Calculated properties

Within r2SCAN+D3(BJ)-ATM, β-cristobalite-type GeO$_2$ (I$\bar{4}$2d) is found to have a lowest optical phonon at the zone centre (negative if imaginary) of 153.3 cm⁻¹, a mean electronic relative permittivity of 2.649, a long-wavelength refractive index (mean over directions) of 1.628 and a birefringence (extraordinary less ordinary index) of 0.009. In experiments on GeO2 (P42/mnm), the electronic permittivity is 4.4 (along c). In experiments on GeO2 (hexagonal, P3121), the size of the birefringence is 0.04. In experiments on GeO2 (quartz, P3121), the refractive index is 1.735.
Within r2SCAN meta-GGA, WS3 (Pm-3m) (+4.5% biaxial strain in the (001) plane) (remark: doubtful) is found to have a lowest optical phonon at the zone centre (negative if imaginary) of -183.2 cm⁻¹.
Within DFT (PBEsol), ordered Cd$_{0.1}$Zn$_{0.9}$ (Amm2) (external pressure of 7.5 GPa) is found to have a volume of 13.6 Å³ per atom.
Within r2SCAN meta-GGA, tetragonal Ruddlesden-Popper Sr3Hf2O7 (I4/mmm) is found to have a lattice constant a of 4.095 Å, a lattice constant c of 20.90 Å, a density of 6.933 g/cm³, a mean distance to the nearest neighbour of 2.184 Å, a shortest distance from Hf to its first shell of neighbours of 2.048 Å and a longest distance from Hf to its first shell of neighbours of 2.075 Å.
Within r2SCAN meta-GGA, CdZnSSe (P3m1) (-2.4% uniaxial strain along [0001]) (remark: without LO-TO splitting) is found to have a top optical phonon of 289 cm⁻¹.
ordered CdSe$_{0.5}$Te$_{0.5}$ (P3m1) was studied in HSE06 hybrid DFT, where its theoretical band gap equals 1.04 eV.
Within HSE06 hybrid DFT, greenockite (CdS) is found to have a theoretical band gap of 2.17 eV. As measured, CdS (P63mc) has a band gap of 2.42 eV (bulk).
Within DFT (PBEsol), Pt1 Sn1 (Pm$\bar{3}$m) (same cell size and shape as CoSn) is found to have an elastic constant C44 of 92.28 GPa and a Poisson's ratio (Hill average) of 0.453.